Simulation summary

| crystal | space group | case | observed | functional | remark | result |
|---|---|---|---|---|---|---|
| Mo1 S3 Se5 W3 | P3m1, No. 156 | (0001) in-plane biaxial strain of -3.6% | - | PBE+D3(BJ) | - | hole effective mass (harmonic mean over directions) 1.230 mₑ; elastic strain energy 42.69 meV/atom; ⟨σ∥⟩ (tension positive) -10.58 GPa |
| NaGa4 | I4/mmm | - | - | PBEsol | without LO-TO splitting | highest-frequency Γ mode without LO–TO splitting 248 cm⁻¹ |
| ordered Sn0.5Si0.5O2 | P-421m, No. 113 | - | - | PBE | - | heat of formation -2.02 eV/atom |
| Sn5Cd3O8 | Cm | +2.4% biaxial strain in the (001) plane | - | rVV10 | - | elastic strain energy 2.445 meV/atom; ⟨σ∥⟩ (tension positive) 0.866 GPa |
| Hg6S2SeTe3 | Cm | -2% biaxial strain in the (001) plane | - | LDA | - | average volume per atom 29.1 Å^3/atom |
| C1 Hf4 S5 Zr2 | Cm, No. 8 | - | - | r2SCAN | doubtful | heat of formation -1.48 eV/atom |
| AlN | Fm-3m | on the lattice of TiN | unstrained AlN (P63mc): shear modulus = 131 GPa; unstrained AlN (hexagonal, P63mc): Young's modulus = 308 GPa (ceramic) | PBE | - | G_Hill 130.0 GPa; E_VRH 300.5 GPa; elastic stiffness c11 206.9 GPa; elastic stiffness c12 114.9 GPa; elastic stiffness c44 252.2 GPa |
| K1 La1 O6 Ru2 | P4/mmm, No. 123 | (100) in-plane biaxial strain of -2% | - | PBEsol | - | average DOS within approximately ±0.2 eV of the Fermi level 0.576 states/eV per atom; elastic strain energy 12.33 meV/atom; ⟨σ∥⟩ (tension positive) -8.880 GPa |
| C3 Si2 Sn1 | I-4m2, No. 119 | (001) in-plane biaxial strain of -1.2% | - | PBEsol | - | electron effective mass m* 0.30 mₑ |
| Hf1 Se8 Ti1 Zr2 | Pmm2, No. 25 | - | - | MACE-MPA-0 (machine-learned potential) | - | heat of formation -0.95 eV/atom |
| Sc2Fe3Si | P63/mmc | - | - | PBE | - | net spin moment 0.00 μB per atom |
| Cd4 Hg2 S5 Se1 | P3m1, No. 156 | (11-20) in-plane biaxial strain of +4.5% | - | PBE | - | average volume per atom 28.5 Å^3/atom |
| O6 Pb1 Ru2 Sr1 | I-42m, No. 121 | (110) in-plane biaxial strain of +1% | - | PBEsol | - | a 5.503 Å; unit-cell parameter c 8.013 Å; density 8.118 g cm⁻³; mean distance to the closest neighbouring atom 2.093 Å; shortest O–X distance (X in the first shell) 1.968 Å; distance from oxygen to the furthest atom in its first coordination sphere 2.004 Å |
| La1 Nb1 O4 | I41/a, No. 88 | +2% (001) biaxial strain, out-of-plane dimension fixed | unstrained La1 Nb1 O4 (monoclinic fergusonite, C2/c): band gap = 4.35 eV (powder, UV-vis diffuse reflectance) | PBEsol | - | calculated smallest valence-to-conduction band gap at the same k-point 4.030 eV |
| Ba2 Cu1 Hg1 O4 | P4/mmm, No. 123 | (001) in-plane biaxial strain of -1.5% | - | BLYP | - | average volume per atom 19.2 Å^3/atom |
| ordered W0.5Mo0.5S2 | P-6m2, No. 187 | +2% (0001) biaxial strain, out-of-plane dimension fixed | unstrained W0.5Mo0.5S2 (alloy, P63/mmc): smallest direct gap = 1.86 eV (300 K, A exciton transition energy, exciton binding not added) | LDA+SOC | - | calculated smallest valence-to-conduction band gap at the same k-point 1.146 eV |
| La-123 (Ba2LaCu3O7) | - | - | - | PBE | doubtful | average DOS within approximately ±0.4 eV of the Fermi level 0.370 states/eV per atom |
| In7P4As2Sb | Cm | - | - | PBEsol | - | heat of formation -0.17 eV/atom |
| Cd2 Cu1 O4 Zn1 | P3m1, No. 156 | - | - | PBEsol | - | net spin moment 0.07 μB per atom |
| B1 Sb1 | P63mc, No. 186 | - | - | PET-OMat-S (machine-learned potential) | - | compression modulus 99 GPa |
| SrNbO3 | Pm-3m | on the lattice of SrTiO3 | - | PBEsol | - | calculated energy band gap 0.00 eV |
| Zr2Nb3C2N3 | I4mm | -3% biaxial strain in the (100) plane | - | PBE | - | unit-cell parameter c 22.08 Å; density 7.840 g cm⁻³; mean distance to the closest neighbouring atom 2.176 Å; shortest C–X distance (X in the first shell) 2.138 Å; distance from carbon to the furthest atom in its first coordination sphere 2.272 Å; strain component in the direction normal to (100) 2.341 % |
| In1 N3 Sc2 | P-3m1, No. 164 | +2% (10-10) biaxial strain, out-of-plane dimension fixed | - | r2SCAN | - | low-frequency dielectric constant 53.3 |
| Ge1 Si1 V1 Zr1 | Pm, No. 6 | - | - | RPBE | - | average DOS within approximately ±0.2 eV of the Fermi level 0.737 states/eV per atom |
| Mn3 Sb4 W1 | P2/m, No. 10 | - | - | PBEsol | - | calculated energy band gap 0.00 eV |
| ordered GaSb0.4As0.6 | I-4m2, No. 119 | - | - | LDA | - | average volume per atom 24.3 Å^3/atom |
| Te2 W1 | - | sheet, +1.6% in-plane uniaxial strain perpendicular to the shortest lattice vector | - | PBEsol | - | lowest zone-center optical phonon frequency (negative if imaginary) 121.7 cm⁻¹ |
| Zr5CuPb3 | P63/mcm | at 1 GPa | - | EAM (force field) | doubtful: it relaxed to a cell whose proportions differ from the given one's by over 8% | lowest zone-center optical phonon frequency (negative if imaginary) -51.77 cm⁻¹ |
| Mo2 S8 V1 W1 | Pmm2, No. 25 | +4.5% (001) biaxial strain, out-of-plane dimension fixed | - | LDA | - | average DOS within approximately ±0.4 eV of the Fermi level 0.247 states/eV per atom |
| Ag4 Hg1 Rh2 Si1 | R3m, No. 160 | in the Li4Rh2HgSi lattice | - | optB88-vdW | - | calculated energy band gap 0.00 eV |
| Al1 Fe1 La2 O6 | R-3, No. 148 | - | - | TPSS | - | net spin moment 0.10 μB per atom |
| Au3 Zn1 | Pm-3m, No. 221 | in the Au3Cd lattice | - | PBEsol | - | average DOS within approximately ±0.2 eV of the Fermi level 0.333 states/eV per atom |